Relaxed structures from a DFT study of Sr on Pb's site in Pb2ZrTiO6 (R3m)

They can include metastable forms and reference structures, such as a clean host or a free molecule. Learned potentials proposed many of the starting structures, and made any amorphous part.

A periodic cell (O36Pb11SrTi6Zr6), relaxed in r2SCAN with forces of up to 0.26 eV/Å left:
60
Lattice="5.7339 -6.621 -4.7477 -2.867 8.2762 -4.7477 5.7339 6.621 4.7477" pbc="T T T"
O 2.994 0.114 -7.589
O 1.608 2.517 -7.599
O 4.26 2.535 -7.559
Ti 2.827 1.604 -6.305
O 5.597 -1.636 -5.281
O 4.345 0.906 -5.308
O 2.991 3.344 -5.296
O 1.432 5.863 -5.253
O 7.251 5.911 -5.307
O 4.369 5.851 -5.231
Pb 3.035 -1.754 -4.864
Pb 5.527 3.203 -4.877
Zr 5.79 -0.037 -3.883
Zr 2.779 4.927 -3.897
Zr 8.504 4.951 -3.883
O 4.121 -0.766 -2.884
O 5.58 1.763 -2.855
O 4.389 4.182 -2.885
O 1.573 9.047 -2.857
O 4.261 9.073 -2.859
O 7.232 -0.832 -2.777
O 1.343 4.086 -2.773
O 7.076 4.107 -2.773
O 2.994 6.708 -2.835
Pb 5.904 -3.521 -2.534
Pb 3.036 1.538 -2.512
Pb 8.73 1.524 -2.497
Pb -0.196 6.499 -2.507
Pb 5.495 6.462 -2.55
Ti 2.904 -1.67 -1.497
Ti 8.621 -1.675 -1.501
Ti 0.044 3.276 -1.51
Ti 5.774 3.278 -1.517
Ti 2.828 8.262 -1.494
O 2.801 0.029 -0.554
O 8.691 0.041 -0.563
O 4.213 2.551 -0.582
O 9.954 2.574 -0.558
O 2.978 9.96 -0.557
O 7.066 2.459 -0.489
O 5.609 4.974 -0.537
O 1.479 7.484 -0.478
O 4.323 7.515 -0.545
O 7.226 7.497 -0.481
O 4.325 12.45 -0.519
O 1.288 2.445 -0.445
Pb 3.015 4.889 -0.074
Pb 5.549 9.879 -0.085
Pb 5.84 -0.04 -0.04
Zr 5.801 6.607 0.816
Zr 2.933 1.618 0.862
Zr 8.66 1.63 0.873
O 2.843 3.43 1.892
O 8.543 3.441 1.886
O 4.181 5.844 1.867
O 5.586 8.358 1.949
O 4.389 10.803 1.853
O 7.113 5.765 2.041
Pb 5.906 3.307 2.277
Sr 5.823 6.558 4.451

A periodic cell (O36Pb11SrTi6Zr6, charge +2), relaxed in r2SCAN with forces of up to 0.18 eV/Å left:
60
Lattice="5.7339 -6.621 -4.7477 -2.867 8.2762 -4.7477 5.7339 6.621 4.7477" pbc="T T T"
O 3.11 0.233 -7.617
Ti 2.736 1.561 -6.212
O 4.468 1.01 -5.402
O 3.079 3.336 -5.409
O 5.672 -1.652 -5.284
O 7.238 5.909 -5.254
O 1.425 5.827 -5.215
O 4.334 5.876 -5.199
Pb 5.622 3.251 -4.839
Pb 3.077 8.067 -4.829
O 6.783 -4.961 -3.953
Zr 5.702 -0.014 -3.89
Zr 2.786 4.841 -3.868
Zr 8.542 5.046 -3.843
O 5.76 1.769 -2.871
O 4.433 4.128 -2.889
O 7.195 -0.895 -2.815
O 4.103 -0.759 -2.846
O 7.118 4.173 -2.76
O 3 6.64 -2.831
O 4.19 9.089 -2.845
O 1.439 3.96 -2.682
O 1.417 8.912 -2.691
O 7.315 9.08 -2.747
Pb 5.468 6.416 -2.561
Pb 5.668 -3.305 -2.486
Pb 2.945 1.544 -2.495
Pb 8.54 1.51 -2.468
Pb -0.027 6.569 -2.457
Ti -0.15 3.34 -1.582
Ti 8.609 -1.745 -1.517
Ti 5.824 3.3 -1.509
Ti 2.85 8.278 -1.46
Ti 2.886 -1.641 -1.422
O 4.33 2.462 -0.592
O 4.384 7.504 -0.557
O 2.797 0.006 -0.508
O 8.592 0.018 -0.537
O 7.2 2.537 -0.505
O 10.077 2.453 -0.494
O 5.694 4.951 -0.528
O 2.971 9.915 -0.478
O 4.321 12.379 -0.52
O 1.419 2.471 -0.409
O 1.583 7.324 -0.449
O 7.313 7.413 -0.353
Pb 2.788 5.031 -0.075
Pb 5.501 9.835 -0.112
Pb 8.537 4.854 -0.023
Zr 3.162 1.696 0.82
Zr 5.7 6.587 0.849
Zr 8.66 1.583 0.91
O 8.585 3.407 1.911
O 4.157 5.837 1.936
O 4.407 10.752 1.903
O 2.922 3.372 1.976
O 7.096 5.685 2.032
O 5.666 8.32 1.968
Pb 5.945 3.33 2.299
Sr 5.654 6.533 4.288

A periodic cell (O36Pb11SrTi6Zr6, charge +4), relaxed in r2SCAN:
60
Lattice="5.7339 -6.621 -4.7477 -2.867 8.2762 -4.7477 5.7339 6.621 4.7477" pbc="T T T"
O 3.223 0.169 -7.598
Ti 2.72 1.538 -6.263
O 2.877 3.429 -5.598
O 5.431 -1.649 -5.352
O 4.432 1.094 -5.353
O 4.365 5.703 -5.279
O 1.57 5.992 -5.289
O 7.288 6.008 -5.222
Pb 5.677 3.282 -4.835
Pb 3.071 8.18 -4.812
Zr 5.651 0.014 -3.923
Zr 8.573 5.014 -3.865
Zr 2.826 4.907 -3.811
O 6.635 -4.59 -3.727
O 3.481 -3.251 -2.866
O 6.877 -1.384 -2.885
O 4.348 3.935 -2.928
O 7.252 8.814 -2.878
O 4.04 -0.605 -2.816
O 5.897 1.705 -2.809
O 7.084 4.226 -2.755
O 3.089 6.656 -2.797
O 4.235 9.205 -2.771
O 0.165 1.605 -2.682
O 1.39 4.059 -2.688
O 1.428 8.875 -2.733
Pb 2.966 1.648 -2.565
Pb 8.602 1.604 -2.532
Pb 5.564 6.505 -2.498
Pb -0.033 6.563 -2.478
Pb 5.636 -3.103 -2.26
Ti -0.155 3.323 -1.623
Ti 8.68 -1.757 -1.489
Ti 5.836 3.302 -1.491
Ti 2.811 -1.538 -1.435
Ti 2.844 8.258 -1.436
O 8.431 -0.018 -0.577
O 10.063 2.31 -0.621
O 4.324 2.366 -0.575
O 5.537 4.954 -0.553
O 4.407 7.598 -0.487
O 2.813 9.919 -0.499
O 4.454 12.232 -0.543
O 2.569 -0.003 -0.41
O 7.194 2.636 -0.405
O 1.595 7.255 -0.416
O 7.301 7.346 -0.414
O 1.366 2.654 -0.232
Pb 5.525 9.864 -0.236
Pb 8.637 4.853 -0.063
Pb 2.834 4.979 -0.091
Zr 8.698 1.559 0.867
Zr 3.11 1.696 0.852
Zr 5.714 6.58 0.888
O 4.349 10.548 1.825
O 4.029 5.92 1.909
O 3.196 3.356 2.005
O 7.103 5.502 2.005
Pb 5.829 3.216 2.255
Sr 5.694 6.65 4.368

A periodic cell (O36Pb11SrTi6Zr6, charge +3, atomic moments summing to 0.9 μB), relaxed in r2SCAN with forces of up to 0.40 eV/Å left:
60
Lattice="5.7339 -6.621 -4.7477 -2.867 8.2762 -4.7477 5.7339 6.621 4.7477" pbc="T T T"
O 3.178 0.199 -7.61
Ti 2.731 1.546 -6.229
O 4.458 1.06 -5.378
O 2.959 3.352 -5.426
O 5.501 -1.659 -5.29
O 4.333 5.801 -5.249
O 1.469 5.918 -5.231
O 7.241 5.957 -5.215
Pb 5.623 3.249 -4.838
Pb 3.119 8.102 -4.848
O 6.728 -4.735 -3.886
Zr 5.711 -0.017 -3.896
Zr 8.544 5.023 -3.859
Zr 2.784 4.861 -3.84
O 7.118 -1.091 -2.859
O 5.831 1.753 -2.854
O 4.401 4.066 -2.907
O 3.098 -3.214 -2.837
O 4.095 -0.672 -2.809
O 3.074 6.667 -2.821
O 7.327 8.982 -2.823
O 4.212 9.172 -2.798
O 7.098 4.215 -2.735
O 1.427 8.889 -2.715
O 1.421 4.058 -2.626
Pb 8.583 1.534 -2.48
Pb 2.962 1.568 -2.539
Pb 5.523 6.405 -2.53
Pb -0.062 6.545 -2.46
Pb 5.587 -3.204 -2.347
Ti -0.154 3.33 -1.625
Ti 8.636 -1.768 -1.519
Ti 5.834 3.292 -1.501
Ti 2.838 8.237 -1.466
Ti 2.829 -1.598 -1.432
O 4.337 2.391 -0.606
O 10.072 2.354 -0.577
O 2.624 0.027 -0.476
O 8.473 0.002 -0.543
O 5.578 4.954 -0.533
O 1.584 7.275 -0.46
O 4.395 7.57 -0.507
O 2.898 9.923 -0.5
O 4.359 12.323 -0.538
O 7.199 2.6 -0.449
O 7.305 7.355 -0.403
O 1.421 2.615 -0.336
Pb 5.48 9.807 -0.194
Pb 8.59 4.855 -0.051
Pb 2.839 4.991 -0.089
Zr 3.164 1.678 0.816
Zr 8.687 1.577 0.894
Zr 5.716 6.572 0.867
O 4.379 10.652 1.858
O 3.117 3.368 1.973
O 7.118 5.6 1.998
O 4.121 5.92 1.971
O 5.822 8.296 1.999
Pb 5.883 3.23 2.286
Sr 5.668 6.569 4.339

A periodic cell (O36Pb11SrTi6Zr6), relaxed in r2SCAN with forces of up to 0.10 eV/Å left:
60
Lattice="5.7339 -6.621 -4.7477 -2.867 8.2762 -4.7477 5.7339 6.621 4.7477" pbc="T T T"
O 4.215 2.446 -7.6
Ti 2.871 1.652 -6.254
O 5.733 -1.645 -5.329
O 4.282 0.843 -5.28
O 2.863 3.301 -5.285
O 1.432 5.787 -5.323
O 4.312 5.776 -5.3
O 7.165 5.789 -5.307
Pb 5.746 3.317 -4.78
Zr 5.751 -0.014 -3.872
Zr 2.868 4.987 -3.868
Zr 8.604 4.968 -3.865
O 4.188 -0.818 -2.868
O 5.675 1.75 -2.875
O 4.346 4.043 -2.861
O 1.379 4.053 -2.859
O 7.083 4.077 -2.868
O 2.867 6.73 -2.857
O 8.601 6.723 -2.855
O 1.514 9.053 -2.859
O 4.218 9.062 -2.861
O 7.24 9.054 -2.852
O 7.248 -0.889 -2.849
Sr 2.876 1.639 -2.604
Pb 5.755 -3.338 -2.428
Pb 8.609 1.677 -2.425
Pb 5.745 6.647 -2.433
Pb 0.011 6.662 -2.442
Ti 8.604 -1.658 -1.495
Ti 2.864 -1.63 -1.495
Ti 0.028 3.296 -1.502
Ti 5.708 3.297 -1.501
Ti 2.868 8.289 -1.503
O 8.598 0 -0.56
O 7.162 2.467 -0.58
O 10.038 2.466 -0.575
O 5.73 4.976 -0.58
O 1.433 7.463 -0.559
O 4.308 7.47 -0.564
O 2.862 9.947 -0.573
O 4.296 12.412 -0.574
O 2.863 -0.014 -0.534
O 1.423 2.488 -0.544
O 4.315 2.485 -0.539
O 7.192 7.46 -0.523
Pb 0.009 0.019 -0.034
Pb 5.729 0.028 -0.038
Pb 2.865 4.95 -0.033
Pb 8.608 4.96 -0.037
Pb 5.728 9.947 -0.036
Zr 2.873 1.659 0.848
Zr 8.6 1.663 0.875
Zr 5.719 6.614 0.875
O 2.867 3.411 1.881
O 8.603 3.428 1.86
O 4.216 5.74 1.896
O 7.264 5.789 1.882
O 5.792 8.372 1.872
O 4.384 10.692 1.875
Pb 5.723 3.319 2.308

A periodic cell (O36Pb11SrTi6Zr6, charge +2), relaxed in r2SCAN:
60
Lattice="5.7339 -6.621 -4.7477 -2.867 8.2762 -4.7477 5.7339 6.621 4.7477" pbc="T T T"
O 4.216 2.516 -7.595
Ti 2.926 1.691 -6.241
O 5.754 -1.615 -5.255
O 4.3 0.829 -5.305
O 2.964 3.333 -5.262
O 1.387 5.843 -5.293
O 7.227 5.825 -5.301
O 4.447 5.832 -5.169
Pb 5.962 3.178 -5.034
Pb 3.022 -1.663 -4.781
Zr 2.858 5.142 -4.168
Zr 8.641 4.907 -3.855
Zr 5.778 0.014 -3.842
O 4.179 -0.775 -2.88
O 5.499 1.924 -2.93
O -1.192 4.2 -2.872
O 6.925 4.209 -2.904
O 8.55 6.73 -2.87
O 1.454 4.14 -2.812
O 2.883 6.752 -2.842
O 1.526 9.126 -2.829
O 4.213 9.143 -2.836
O 7.274 9.14 -2.766
Pb 5.902 -3.545 -2.697
O 7.242 -0.674 -2.682
Sr 2.846 1.485 -2.673
Pb 8.738 1.361 -2.526
O 2.899 3.917 -2.473
Pb 5.986 6.596 -2.535
Pb -0.012 6.559 -2.437
Ti 2.91 8.207 -1.554
Ti 8.688 -1.686 -1.506
Ti 2.84 -1.646 -1.521
Ti -0.021 3.25 -1.472
Ti 5.857 3.214 -1.479
O 5.595 4.985 -0.667
O 7.163 2.42 -0.556
O 2.832 0.006 -0.545
O 8.72 0.021 -0.506
O 4.336 2.535 -0.54
O 1.416 2.558 -0.503
O 10.058 2.563 -0.485
O 7.218 7.501 -0.497
O 1.428 7.574 -0.503
O 4.324 7.586 -0.498
O 2.867 9.972 -0.538
O 4.272 12.47 -0.549
Pb 5.657 9.747 -0.16
Pb 5.797 0.104 -0.065
Pb 2.907 4.849 -0.143
Zr 2.925 1.634 0.789
Zr 5.755 6.554 0.805
Zr 8.668 1.639 0.892
O 2.783 3.446 1.901
O 8.57 3.448 1.869
O 4.219 5.84 1.923
O 7.25 5.791 1.886
O 5.775 8.383 1.887
Pb 5.836 3.21 2.284
Pb 5.807 6.477 4.618

A periodic cell (O36Pb11SrTi6Zr6, charge +4), relaxed in r2SCAN with forces of up to 0.16 eV/Å left:
60
Lattice="5.7339 -6.621 -4.7477 -2.867 8.2762 -4.7477 5.7339 6.621 4.7477" pbc="T T T"
O 4.163 2.598 -7.556
Ti 2.953 1.73 -6.211
O 4.425 0.744 -5.425
O 7.209 5.76 -5.447
O 1.444 5.756 -5.349
O 4.489 5.676 -5.22
O 6.075 -1.751 -5.096
Pb 5.897 3.357 -5.061
O 3.073 3.169 -4.955
Zr 2.851 5.125 -4.135
Zr 8.676 4.902 -3.852
Zr 5.654 0.117 -3.826
O 5.466 1.97 -2.978
O 6.928 4.211 -2.96
O 2.889 6.812 -2.968
O 4.109 -0.738 -2.899
O 8.56 6.75 -2.916
O 4.165 9.187 -2.904
Pb 5.785 -3.443 -2.8
O 7.153 -0.645 -2.651
Sr 2.779 1.621 -2.658
O 1.577 4.136 -2.653
O -1.206 4.269 -2.725
O 1.43 9.125 -2.674
Pb 8.659 1.454 -2.592
Pb 6.027 6.603 -2.552
O 7.193 9.175 -2.589
Pb -0.022 6.56 -2.526
O 2.898 4.217 -2.016
Ti 2.958 8.219 -1.623
Ti 2.829 -1.663 -1.533
Ti 8.648 -1.645 -1.478
Ti -0.01 3.161 -1.495
Ti 5.86 3.223 -1.46
O 4.48 7.594 -0.666
O 1.408 2.332 -0.595
O 7.242 2.423 -0.638
O 5.701 4.944 -0.647
O 8.781 -0.016 -0.539
O 4.447 2.381 -0.496
O 7.325 7.399 -0.452
O 2.979 9.906 -0.493
O 4.304 12.431 -0.531
O 2.87 -0.081 -0.449
O 10.117 2.562 -0.396
O 1.73 7.229 -0.418
Pb 5.605 9.742 -0.288
Pb 0.172 -0.118 -0.147
Pb 5.715 0.121 -0.14
Pb 8.621 4.961 -0.069
Pb 2.514 5.131 0.088
Zr 5.762 6.565 0.743
Zr 2.918 1.64 0.777
Zr 8.675 1.626 0.88
O 2.65 3.582 1.642
O 4.004 5.832 1.617
O 8.529 3.447 1.845
O 5.705 8.394 1.85
O 7.161 5.792 1.969
Pb 5.849 3.213 2.236

A periodic cell (O36Pb11SrTi6Zr6, charge +3, atomic moments summing to 0.9 μB), relaxed in r2SCAN with forces of up to 0.24 eV/Å left:
60
Lattice="5.7339 -6.621 -4.7477 -2.867 8.2762 -4.7477 5.7339 6.621 4.7477" pbc="T T T"
O 4.205 2.564 -7.565
Ti 2.925 1.726 -6.219
O 4.331 0.746 -5.361
O 1.376 5.781 -5.308
O 4.402 5.767 -5.286
O 7.191 5.776 -5.328
O 5.965 -1.652 -5.234
O 3.034 3.219 -5.058
Pb 5.946 3.208 -5.036
Pb 2.919 -1.619 -4.787
Zr 2.853 5.145 -4.182
Zr 5.731 0.06 -3.86
Zr 8.634 4.916 -3.851
O 5.476 1.939 -2.968
O 4.166 -0.785 -2.889
O 6.934 4.184 -2.917
O 8.576 6.741 -2.897
O 2.91 6.752 -2.883
O 4.211 9.15 -2.872
Pb 5.983 -3.445 -2.753
O 1.497 4.119 -2.77
O -1.192 4.237 -2.822
O 1.521 9.136 -2.789
O 7.241 -0.666 -2.736
Sr 2.824 1.525 -2.674
O 7.234 9.133 -2.662
Pb 8.693 1.413 -2.533
Pb -0.069 6.544 -2.472
Pb 5.987 6.636 -2.508
O 2.859 4.019 -2.307
Ti 2.895 8.2 -1.583
Ti 2.845 -1.661 -1.53
Ti 8.703 -1.644 -1.475
Ti -0.028 3.204 -1.48
Ti 5.856 3.222 -1.47
O 7.183 2.399 -0.588
O 4.373 2.453 -0.553
O 5.636 4.953 -0.641
O 4.366 7.567 -0.551
O 2.801 -0.026 -0.517
O 8.679 -0.001 -0.498
O 1.405 2.474 -0.527
O 10.066 2.561 -0.457
O 7.257 7.422 -0.492
O 1.489 7.557 -0.479
O 2.97 9.963 -0.528
O 4.262 12.483 -0.548
Pb 5.559 9.757 -0.217
Pb 0.184 -0.126 -0.124
Pb 5.847 0.136 -0.085
Pb 2.75 4.962 -0.019
Zr 2.955 1.626 0.765
Zr 5.739 6.559 0.792
Zr 8.701 1.653 0.911
O 2.728 3.499 1.783
O 8.501 3.447 1.871
O 4.172 5.833 1.885
O 7.235 5.805 1.893
O 5.751 8.396 1.876
Pb 5.869 3.211 2.267

A periodic cell (O36Pb11SrTi6Zr6, charge +3, atomic moments summing to 0.9 μB), relaxed in r2SCAN with forces of up to 0.14 eV/Å left:
60
Lattice="5.7339 -6.621 -4.7477 -2.867 8.2762 -4.7477 5.7339 6.621 4.7477" pbc="T T T"
O 2.99 0.102 -7.564
O 4.229 2.605 -7.43
Pb 2.955 4.719 -7.274
Ti 2.971 1.59 -6.291
O 4.33 5.732 -5.291
O 5.75 -1.803 -5.168
O 2.627 3.285 -5.247
O 7.236 5.954 -5.246
O 4.245 0.914 -5.094
O 1.386 6.016 -5.143
Pb 0.171 3.285 -4.884
Pb 5.875 3.234 -4.778
Zr 5.669 -0.112 -3.873
Zr 2.912 4.961 -3.884
Zr 8.665 4.976 -3.926
O 5.931 1.735 -2.873
O 0.257 1.808 -2.925
O 1.474 8.834 -2.889
O 7.229 8.951 -2.897
O 3.133 -3.28 -2.812
O 7.291 -0.856 -2.829
Sr 2.916 1.687 -2.834
O 4.32 3.909 -2.83
O 1.324 4.211 -2.809
O 7.117 4.209 -2.839
O 2.954 6.654 -2.792
O 4.226 9.074 -2.782
O 4.183 -0.571 -2.533
Pb 8.407 1.622 -2.55
Pb 0.269 6.534 -2.546
Pb 5.748 6.621 -2.471
Ti 2.948 -1.845 -1.721
Ti -0.113 3.316 -1.604
Ti 8.538 -1.651 -1.518
Ti 5.644 3.243 -1.512
Ti 2.911 8.309 -1.504
O 1.798 1.003 -0.709
O 7.279 2.582 -0.555
O 7.209 7.35 -0.57
O 4.35 12.5 -0.575
O 8.528 -0.019 -0.513
O 10.236 2.222 -0.541
O 4.39 2.269 -0.532
O 1.538 2.426 -0.534
O 5.736 4.903 -0.539
O 1.472 7.319 -0.54
O 4.288 7.423 -0.501
O 2.739 9.91 -0.52
Pb 8.277 4.945 -0.41
Pb 5.74 -0.11 -0.145
Pb 11.167 -0.085 -0.085
Pb 2.866 5.202 -0.145
Zr 8.538 1.608 0.833
Zr 5.747 6.669 0.882
Zr 2.984 1.721 1.009
O 7.276 5.636 1.829
O 2.977 3.423 1.969
O 4.299 5.772 1.974
O 4.315 10.631 1.996
Pb 5.706 3.59 2.257

A periodic cell (O36Pb11SrTi6Zr6, charge +2), relaxed in r2SCAN with forces of up to 0.21 eV/Å left:
60
Lattice="5.7339 -6.621 -4.7477 -2.867 8.2762 -4.7477 5.7339 6.621 4.7477" pbc="T T T"
O 4.287 2.349 -7.419
Ti 2.883 1.65 -6.204
O 5.717 -1.642 -5.283
O 1.521 5.856 -5.262
O 7.248 5.852 -5.335
O 2.786 3.272 -5.179
O 4.131 0.788 -5.101
O 4.436 5.721 -5.12
Pb 5.95 3.16 -4.969
Pb 3.053 -1.654 -4.83
Zr 2.832 4.975 -3.92
Zr 8.705 4.965 -3.921
Zr 5.796 0.015 -3.832
O 1.585 9.278 -3.028
O 5.778 1.8 -2.878
O 7.011 4.207 -2.947
O 3.006 -3.202 -2.81
O 4.287 -0.88 -2.834
O 7.263 -0.891 -2.758
O 1.615 -0.777 -2.808
Sr 2.791 1.563 -2.759
O 1.334 4.12 -2.842
O 2.726 6.749 -2.84
O 8.435 6.699 -2.81
O 7.283 9.118 -2.838
O 4.263 9.031 -2.744
Pb 5.481 -3.311 -2.492
Pb 8.832 1.483 -2.493
O 4.168 3.92 -2.508
Pb 0.107 6.484 -2.46
Pb 5.954 6.608 -2.501
Ti 6.023 3.344 -1.615
Ti 8.569 -1.717 -1.463
Ti 2.819 -1.592 -1.504
Ti 0.017 3.267 -1.494
Ti 2.95 8.239 -1.532
O 4.068 3.089 -1.272
O 3.056 0.094 -0.574
O 5.853 4.977 -0.565
O 1.313 7.563 -0.612
O 2.735 9.961 -0.574
O 8.728 -0.03 -0.485
O 7.113 2.449 -0.469
O 1.427 2.521 -0.51
O 10.043 2.483 -0.53
O 7.091 7.551 -0.501
O 4.198 7.469 -0.438
O 4.391 12.507 -0.447
Pb 5.594 -0.078 -0.102
Pb 11.243 -0.121 -0.129
Pb 5.79 9.822 -0.069
Pb 2.81 4.951 -0.049
Zr 5.76 6.511 0.839
Zr 2.657 1.567 0.887
Zr 8.561 1.649 0.907
O 3.019 3.411 1.82
O 4.221 5.84 1.945
O 5.764 8.354 1.892
O 4.354 10.692 1.93
Pb 5.533 3.168 2.214

A periodic cell (O36Pb11SrTi6Zr6), relaxed in r2SCAN with forces of up to 0.21 eV/Å left:
60
Lattice="5.7339 -6.621 -4.7477 -2.867 8.2762 -4.7477 5.7339 6.621 4.7477" pbc="T T T"
O 3.017 0.093 -7.6
O 4.141 2.575 -7.592
Ti 2.91 1.641 -6.244
O 5.632 -1.67 -5.302
O 4.348 0.944 -5.25
O 2.741 3.269 -5.252
O 4.392 5.65 -5.295
O 1.5 5.904 -5.295
O 7.237 5.889 -5.295
Pb 0.038 3.317 -4.802
Pb 5.787 3.313 -4.789
Zr 5.75 -0.028 -3.873
Zr 2.908 4.968 -3.873
Zr 8.635 4.956 -3.864
O 4.11 -0.684 -2.863
O 5.871 1.727 -2.862
O 0.244 1.753 -2.885
O 4.29 3.893 -2.853
O 1.309 4.219 -2.851
O 7.04 4.184 -2.87
O 3.012 6.718 -2.861
O 4.161 9.175 -2.867
O 7.169 -1.027 -2.841
O 1.45 8.915 -2.846
O 7.163 8.902 -2.834
Sr 2.869 1.632 -2.606
Pb 0.099 6.596 -2.458
Pb 5.859 -3.348 -2.446
Pb 8.552 1.704 -2.438
Pb 5.795 6.672 -2.44
Ti 8.642 -1.658 -1.494
Ti 2.907 -1.649 -1.493
Ti 0.029 3.282 -1.497
Ti 5.71 3.301 -1.497
Ti 2.887 8.283 -1.499
O 10.127 2.339 -0.561
O 7.235 2.569 -0.568
O 5.631 4.951 -0.556
O 4.388 7.572 -0.561
O 2.754 9.927 -0.561
O 4.376 12.301 -0.561
O 2.723 -0.024 -0.529
O 8.461 -0.026 -0.54
O 4.391 2.368 -0.528
O 1.496 2.595 -0.538
O 1.519 7.335 -0.549
O 7.277 7.328 -0.514
Pb 0.055 -0.01 -0.055
Pb 5.792 0.014 -0.06
Pb 2.847 4.924 -0.05
Pb 8.577 4.97 -0.049
Zr 2.904 1.631 0.845
Zr 8.635 1.668 0.876
Zr 5.714 6.611 0.876
O 2.968 3.392 1.878
O 8.725 3.422 1.871
O 7.177 5.652 1.888
O 4.147 5.85 1.904
O 4.324 10.55 1.885
Pb 5.807 3.328 2.303

A periodic cell (O36Pb11SrTi6Zr6), relaxed in r2SCAN with forces of up to 0.19 eV/Å left:
60
Lattice="5.7339 -6.621 -4.7477 -2.867 8.2762 -4.7477 5.7339 6.621 4.7477" pbc="T T T"
O 4.228 2.441 -7.627
Ti 2.808 1.642 -6.244
O 5.644 -1.684 -5.297
O 4.357 0.87 -5.327
O 4.335 5.719 -5.289
O 7.171 5.824 -5.296
O 1.462 5.858 -5.322
O 2.916 3.258 -5.234
Pb 5.63 3.337 -4.819
Zr 5.717 0.003 -3.893
Zr 2.779 4.958 -3.906
Zr 8.551 4.971 -3.893
O 4.068 -0.748 -2.909
O 5.611 1.753 -2.872
O 4.346 4.105 -2.877
O 7.069 4.054 -2.871
O 3.041 6.708 -2.873
O 4.18 9.145 -2.89
O 7.112 -0.988 -2.824
O 1.352 4.048 -2.824
O 8.728 6.684 -2.829
O 1.475 8.937 -2.837
O 7.237 8.99 -2.794
Sr 2.823 1.644 -2.637
Pb 5.955 -3.288 -2.487
Pb 8.638 1.785 -2.454
Pb 5.517 6.482 -2.51
Pb -0.155 6.727 -2.473
Ti 8.644 -1.65 -1.494
Ti 2.893 -1.642 -1.505
Ti 0.022 3.309 -1.503
Ti 5.704 3.266 -1.513
Ti 2.828 8.279 -1.511
O 2.735 -0.02 -0.553
O 10.026 2.397 -0.582
O 4.288 2.467 -0.554
O 7.14 2.478 -0.569
O 5.668 4.965 -0.582
O 4.373 7.522 -0.59
O 2.898 9.914 -0.569
O 8.471 -0.04 -0.519
O 1.385 2.483 -0.518
O 1.507 7.381 -0.51
O 4.336 12.348 -0.548
O 7.318 7.403 -0.38
Pb 0.117 0.041 -0.076
Pb 5.87 0.008 -0.086
Pb 8.568 4.987 -0.068
Pb 5.592 9.868 -0.062
Pb 2.814 4.942 -0.043
Zr 2.932 1.64 0.835
Zr 8.667 1.634 0.881
Zr 5.684 6.589 0.858
O 2.79 3.383 1.877
O 8.544 3.407 1.864
O 7.138 5.673 1.918
O 4.102 5.787 1.873
O 5.781 8.334 1.881
O 4.311 10.593 1.862
Pb 5.936 3.315 2.264
